Simulation summary

With PBE+D3(BJ), we obtain for orthorhombic NbMoReWS8 (#25) (+2% biaxial strain in the (010) plane) a density of states within about 0.4 eV of the Fermi level of 0.342 states/eV per atom, an energy relative to the unstrained cell of 9.295 meV/atom and a mean in-plane stress, positive in tension of 4.497 GPa.

Calculations on cubic perovskite CsCdF3 (#221) (-2.4% biaxial strain in the (001) plane) with PW91 (remark: doubtful) yield a hole mass (harmonic mean over directions) of 0.916 m_e.

Calculations on SiC (P3m1) (at 1.5 GPa) with GGA-PBE yield a volume of 10.4 Å³/atom. In experiments on SiC (24-layer polytype, R3m) at ambient pressure, the volume is 10.37 Å³/atom (diffraction).

Calculations on rhombohedral ScY2AlO6 (#146) (on the lattice of ScIn2AlO6) with SevenNet-l3i5 (machine-learned potential) (remark: without LO-TO splitting) yield a highest zone-center phonon frequency of 694 cm-1.

With GGA-PBE, we obtain for orthorhombic Mg4YMn (#63) a net magnetic moment of 0.54 μB/atom.

With GGA-PBEsol, we obtain for cristobalite-type BAsO4 (+1% biaxial strain in the (110) plane) a lowest optical phonon at the zone centre (negative if imaginary) of 196.1 cm⁻¹, a mean electronic relative permittivity of 3.078 and a long-wavelength refractive index (mean over directions) of 1.754. In experiments on unstrained BAsO4 (tetragonal, I-4), the refractive index is 1.68 (at 589 nm).

Calculations on tetragonal KCdSb (#129) with GGA-PBEsol (remark: without LO-TO splitting) yield a highest zone-center phonon frequency of 145 cm-1.

Calculations on tetragonal LaPd2P2 (#139) with WC yield a density of states within about 0.2 eV of the Fermi level of 0.302 states/eV per atom.

Calculations on CdMn3Te4 (P-3m1) (spins ferromagnetic) with vdW-DF-C09 yield a density of states within about 0.4 eV of the Fermi level of 0.641 states/eV per atom, a spin polarisation near the Fermi level of -4.21 % and a largest spin moment on one atom of 4.236 μB.

With MACE-MPA-0 (machine-learned potential), we obtain for rhombohedral LiAu2PbSn2 (#160) a bulk modulus of 48 GPa.

Calculations on rhombohedral TaNb3VN5 (#160) (at 4 GPa) with r²SCAN yield a change in volume of -1.236 %.

With LDA, we obtain for monoclinic RuPt3Ni4Si8 (#6) (remark: doubtful: it includes the strain energy of another functional's geometry) a formation energy of -0.64 eV/atom.